First-principles data

When L12 CrPt3 is calculated with vdW-DF3-opt2, the unit-cell edge length a is 3.889 Å. As measured, it has a = 3.873 Å (diffraction).
When wolframite-type magnesium tungstate (P2/c) is calculated with B3LYP, the unit-cell edge length a is 4.714 Å, the cell length b is 5.739 Å, the unit-cell parameter c is 4.959 Å and the angle between the a and c axes is 90.63 degrees. As measured, MgWO4 (P2/c) has a = 4.689, b = 5.675, c = 4.928 Å (wolframite, powder x-ray diffraction, on the paper's own axes).
We ran BLYP on ZrPt (Cmcm) and found that its unit-cell edge length a is 3.553 Å, its cell length b is 10.568 Å and its unit-cell parameter c is 4.319 Å.
We ran LDA on L21 Ni2HfGa and found that its unit-cell edge length a is 5.939 Å. In experiments on it, a = 6.045 Å (diffraction).
When lithium thioindate (Pna2_1) is calculated with r²SCAN+rVV10, the unit-cell edge length a is 6.902 Å, the cell length b is 8.048 Å and the unit-cell parameter c is 6.491 Å. Experiment gives LiInS2 (Pna21) a = 6.887, b = 8.05, c = 6.474 Å (diffraction, on the paper's own axes).
When Na2Ti2Sb2O (I4/mmm) is calculated with AM05, the unit-cell edge length a is 4.093 Å and the unit-cell parameter c is 16.756 Å. As measured, Na2Ti2Sb2O (I4/mmm) has a = 4.153, c = 16.56 Å (diffraction).
We ran r²SCAN0 on tetragonal Mn2Sb (P4/nmm) and found that its unit-cell edge length a is 4.347 Å and its unit-cell parameter c is 6.605 Å. Measurements on Mn2Sb (P4/nmm) find a = 4.086, c = 6.57 Å (Cu2Sb type).
When chalcopyrite copper iron sulfide is calculated with PBE+D3 (remark: D3 may have made this false), the unit-cell edge length a is 5.183 Å and the unit-cell parameter c is 10.201 Å. In experiments on CuFeS2 (I-42d), a = 5.281, c = 10.401 Å (chalcopyrite).
When BaMn2Sb2 (I4/mmm) is calculated with PBE+D3 (remark: D3 may have made this false), the unit-cell edge length a is 4.320 Å and the unit-cell parameter c is 13.944 Å. In the lab, it shows a = 4.397, c = 14.33 Å (tetragonal ThCr2Si2-type, single crystal, 300 K, single-crystal XRD).
When TiBr4 (Pa-3) is calculated with PBE0, the unit-cell edge length a is 12.397 Å. As measured, it has a = 11.272 Å (cubic).
When Pd2Al (Pnma) is calculated with PBE, the unit-cell edge length a is 5.478 Å, the cell length b is 4.097 Å and the unit-cell parameter c is 7.871 Å.
When rhombohedral cesium germanium bromide (R3m) is calculated with PBEsol, the unit-cell edge length a is 7.774 Å and the unit-cell parameter c is 9.673 Å. Experiment gives it a = 7.899, c = 9.998 Å (powder X-ray diffraction).
We ran optB86b-vdW on gamma-InSe (R3m) and found that its unit-cell edge length a is 4.046 Å and its unit-cell parameter c is 25.135 Å. Measurements on it find a = 4, c = 24.946 Å (γ-3R, single crystal).
We ran revPBE+D3 on hardystonite (Ca2ZnSi2O7) and found that its unit-cell edge length a is 7.834 Å and its unit-cell parameter c is 5.011 Å. When it is measured, a = 7.85, c = 5 Å (hardystonite, X-ray diffraction).
We ran vdW-DF-cx on CsBiGeS4 (P2_1/c) and found that its unit-cell edge length a is 6.516 Å, its cell length b is 6.794 Å, its unit-cell parameter c is 18.922 Å and its angle between the a and c axes is 111.42 degrees.
We ran vdW-DF3-opt2 on beta-ferrous sulfate and found that its unit-cell edge length a is 8.732 Å, its cell length b is 6.732 Å and its unit-cell parameter c is 4.801 Å. When it is measured, a = 8.704, b = 6.801, c = 4.787 Å (293 K, diffraction, on the paper's own axes).